| Crystal | Space group | System | Theory | Remark | Result | measured |
|---|---|---|---|---|---|---|
| triclinic NbS₃ | - | - | HSE | - | calculated band gap Eg 1.12 eV | band gap = 1.0 eV (photoconduction edge) |
| cubic Ac₄Ir₃ | I4̄3d | - | r²SCAN | - | magnetic moment per atom 0.00 μ_B/atom | - |
| hexagonal LiPt | P6̄m2 | - | r²SCAN | - | electron-phonon resistivity at 300 K along the direction of highest conductivity 3.25 uOhm cm; ratio of the resistivity along the least conductive direction to that along the most conductive 3.60; ρph(77 K) from Ziman's formula with r2SCAN 0.72 uOhm cm; phonon-limited temperature coefficient of resistivity α (r2SCAN, 300 K) 0.36 % per K; τ_Drude (300 K, r2SCAN) 23.0 fs; Drude plasma frequency calculated with r2SCAN 7.05 eV | - |
| orthorhombic BrTl | - | - | HSE | - | calculated Eg^dir 2.74 eV | BrTl (Pm-3m): smallest direct gap = 3.02 eV |
| RbGaSbH | P3m1 | - | DD-RSH-CAM with spin-orbit coupling | - | calculated DD-RSH-CAM direct–fundamental gap difference Eg,dir − Eg 0.00 eV | - |
| LiTi3P4 | R-3m | - | GGA-PBEsol | - | electron-phonon resistivity at 300 K along the direction of highest conductivity 56.79 uOhm cm; ratio of the resistivity along the least conductive direction to that along the most conductive 4.82; phonon-limited electrical resistivity at 77 K from the Ziman formula 8.09 uOhm cm; temperature coefficient of the phonon-limited resistivity at 300 K 0.40 % per K; electron momentum relaxation time at 300 K (Drude model) 8.9 fs; ħω_p (PBEsol) 2.66 eV | - |
| monoclinic N₃TaZr | C2/m | - | r²SCAN | without LO-TO splitting | highest Γ-point phonon frequency 709 cm^-1 | - |
| monoclinic HfLi₂O₃ | C2/m | - | r²SCAN+rVV10 | - | E_f -3.01 eV per atom | HfLi2O3 (monoclinic, C2/c): formation enthalpy = -1774 kJ/mol, or -3.0644 eV/atom (298 K) |
| cubic PdTe₂ | Pa3̄ | wavelength: 250, thickness: 10 | PBEsol, for the best-conducting or the mean polarisation | - | first plasmon energy Ep (best-conducting or mean polarisation) 5.49 eV | - |
| hexagonal BiHgRb | P6₃/mmc | - | HSE06 with spin-orbit coupling | - | HSE06+SOC band gap 0.85 eV; HSE06 topological band gap 0.85 eV | - |
| LiCoGe | P4/nmm | - | phonons alone in PBEsol, at 300 K | - | 300 K mean free path of conduction electrons 12.2 nm | - |
| monoclinic Ag₂Cu₂Ga₆O₉ | P2₁/m | wavelength: 633, thickness: 10 | r²SCAN | - | lowest plasma energy ħω_p over all polarisations 0.09 eV; ratio of the two largest principal plasma energies (smaller/larger) 0.95; energy width ΔE of the transparent range above the lowest plasmon resonance 0.00 eV; reflectance at 633 nm 54 %; quasi-static Q_LSPR (−ε1/ε2) at 633 nm 1.31; CIE 1976 lightness (L*) 57 | - |
| tetragonal Ge₂TlYb₂ | P4/mbm | - | r²SCAN | - | magnetic moment per atom 0.00 μ_B/atom | - |
| triclinic F₆O₁₁Tc₄ | P1̄ | gap: G0W0, wavelength: 589, thickness: 500 | G0W0 from r²SCAN | - | calculated Eg (G0W0, target gap for shifting the spectrum) 3.69 eV | - |
| monoclinic F₇GeKSr | C2 | - | r²SCAN | - | magnetic moment per atom 0.00 μ_B/atom | - |
| cubic Hg₃Na | Pm3̄m | - | phonons alone in r²SCAN, at 300 K | - | r2SCAN electron mean free path at 300 K 7.1 nm | - |
| orthorhombic Cl₄Cs₂Ge | Fmm2 | - | HSE | - | calculated Eg^dir 2.79 eV | - |
| rhombohedral C₂MgO₆Pb | R3̄ | - | Boltzmann equation in r²SCAN | - | Tr(κL)/3 (r2SCAN, T = 300 K) 2.29 W/mK | - |
| monoclinic Br₃GeRb | P2₁ | - | r²SCAN+rVV10 | - | theoretical density 3.89 g cm⁻³; cohesive energy 3.04 eV per atom | - |
| rhombohedral AsB₂P | R3m | - | HSE | - | calculated band gap Eg 1.76 eV | - |
| cubic Ir₃Pa | Pm3̄m | - | r²SCAN | - | atomic volume 16.8 Å³/atom | volume = 16.57 Å³/atom (diffraction) |
| LiGe2S | P-3m1 | - | DD-r²SCANH with spin-orbit coupling | - | DD-r2SCANH minimum direct gap minus fundamental gap 0.00 eV | - |
| rhombohedral Ga₄MgN₄ | R3m | - | r²SCAN | - | me* 0.19 m_e | - |
| orthorhombic PdSe₂Tl₂ | Pbam | - | r²SCAN+rVV10 | - | quasi-static Q_LSPR (−ε1/ε2) at 633 nm 0.00; reflectance at 633 nm 47 %; visible light transmittance of a film 10 nm thick 34 %; absolute reflectance anisotropy between polarizations at 633 nm 25 points | - |